Computed values

Task: estimate the PET-OMat-S (machine-learned potential) result for As1 Ga1 In3 P1 Sb2 [Pm].
Answer: V/N 30.5 Å³ per atom

Task: estimate the PBE+D3(BJ) result for As1 Nb2 P1 S6 [Cm].
Answer: V/N 19.6 Å³ per atom

Task: estimate the rigid-ion Morse (force field) result for Ba1 O6 Sr1 Ti2 [Fm$\bar{3}$m] (biaxially strained by +1.5% in the (111) plane).
Answer: V/N 12.8 Å³ per atom

Task: estimate the GFN1-xTB (tight binding) result for Al1 As1 (uniaxial strain ε = -3% along [111]).
Answer: V/N 21.4 Å³ per atom
When unstrained Al1 As1 (F-43m) is measured, the volume is 22.67 Å³/atom (diffraction).

Q: What does PBEsol give for Hf3Mo2CrN6 [P3m1] (remark: not the ground state)?
A: The V/N is 10.5 Å³ per atom.

Q: What does PET-OMat-S (machine-learned potential) give for Ta2 W1 [Fmmm]?
A: The V/N is 17.5 Å³ per atom.

Q: What does PBE give for fluorite-type MgF$_2$?
A: The V/N is 10.4 Å³ per atom.
As measured, MgF2 (P42/mnm) has a volume of 10.88 Å³/atom (diffraction).

Q: What does PBE give for Al1 B2 N3 [Cm] (uniaxial strain ε = +2% along [001])?
A: The V/N is 8.9 Å³ per atom.

Task: estimate the PBEsol result for Bi4 I1 O4 Sb1 [C2/m].
Answer: V/N 20.4 Å³ per atom

Q: What does Stillinger-Weber (force field) give for ordered Cd$_{0.6}$Hg$_{0.4}$Te [R3m]?
A: The V/N is 33.9 Å³ per atom.

Q: What does PET-OMAD-S+D3(BJ) (machine-learned potential) give for As2 Se1 Te2 [R3m]?
A: The V/N is 23.9 Å³ per atom.

Task: estimate the PET-OMAD-S (machine-learned potential) result for ordered Ta$_{0.4}$Nb$_{0.6}$N [Amm2].
Answer: V/N 10.7 Å³ per atom

Q: What does PET-MAD-S 1.6 (machine-learned potential) give for As1 Ge1 I2 K1 [P$\bar{6}$m2] (at a pressure of 1.5 GPa)?
A: The V/N is 33.9 Å³ per atom.

Q: What does PET-OMat-S (machine-learned potential) give for monoclinic GaAlO$_3$ (biaxially strained by -1% in the (001) plane)?
A: The V/N is 10.3 Å³ per atom.

Task: estimate the PBEsol result for Nb1 Se5 Ta1 [Cm].
Answer: V/N 28.3 Å³ per atom

Task: estimate the WC result for diamond cubic Si [Fd-3m].
Answer: V/N 20.1 Å³ per atom
As measured, it has a volume of 20.02 Å³/atom (diffraction).

Q: What does PET-OMat-S+D3(BJ) (machine-learned potential) give for rocksalt ZnS?
A: The V/N is 15.9 Å³ per atom.
As measured, ZnS (P63mc) has a volume of 19.81 Å³/atom (diffraction).

Q: What does LDA give for antifluorite K$_2$Se?
A: The V/N is 34.5 Å³ per atom.
When K2Se (Fm-3m) is measured, the volume is 37.69 Å³/atom (diffraction).

Q: What does PW91 give for C1 W2 [Pbcn] (uniaxial strain ε = +2.4% along [001])?
A: The V/N is 12.8 Å³ per atom.

Q: What does Stillinger-Weber (force field) give for Hg4 S3 Te3 Zn2 [P3m1]?
A: The V/N is 26.7 Å³ per atom.

Task: estimate the r2SCAN result for Ni3 Sb2 Sn2 [C2/m].
Answer: V/N 18.1 Å³ per atom

Q: What does r2SCAN give for hexagonal Na3Sb [P63/mmc]?
A: The V/N is 29.0 Å³ per atom.
In the lab, it shows a volume of 29.48 Å³/atom (diffraction).

Q: What does PBE+U give for AlB2-type HoB$_2$ (biaxially strained by +1% in the (0001) plane)?
A: The V/N is 12.1 Å³ per atom.
In experiments on unstrained HoB2 (P6/mmm), the volume is 11.85 Å³/atom (diffraction).

Task: estimate the PBE result for ordered W$_{0.125}$Mo$_{0.875}$N [Cm] (biaxially strained by +3% in the (010) plane).
Answer: V/N 10.6 Å³ per atom

Task: estimate the PBE+D3(BJ) result for Cl2 Ga2 Mg3 O5 [I4/mmm].
Answer: V/N 13.4 Å³ per atom

Task: estimate the PBEsol result for CaF2-type CoSi$_2$.
Answer: V/N 12.6 Å³ per atom
Experiment gives CoSi2 (Fm-3m) a volume of 12.87 Å³/atom (diffraction).

Task: estimate the MACE-MPA-0+D3(BJ) (machine-learned potential) result for La1 O3 Y1 [P3m1] (biaxially strained by +3% in the (10$\bar{1}$0) plane).
Answer: V/N 15.3 Å³ per atom

Q: What does PBE+D3 give for GaAlSb2 [P-4m2]?
A: The V/N is 29.5 Å³ per atom.

Task: estimate the PET-OMat-S (machine-learned potential) result for Fe5 Ge2 Hf1 Sn2 [Cm].
Answer: V/N 16.1 Å³ per atom

Q: What does PET-MAD-S 1.6+D3(BJ) (machine-learned potential) give for β-BiI [C2/m]?
A: The V/N is 40.7 Å³ per atom.
When it is measured, the volume is 39.78 Å³/atom (diffraction).

Task: estimate the MACE-MPA-0 (machine-learned potential) result for ordered InP$_{0.5}$Sb$_{0.5}$ [P3m1] (biaxially strained by -0.5% in the (0001) plane).
Answer: V/N 30.9 Å³ per atom

Q: What does PBEsol give for C2 Ge2 Si3 Sn1 [Pmm2]?
A: The V/N is 16.3 Å³ per atom.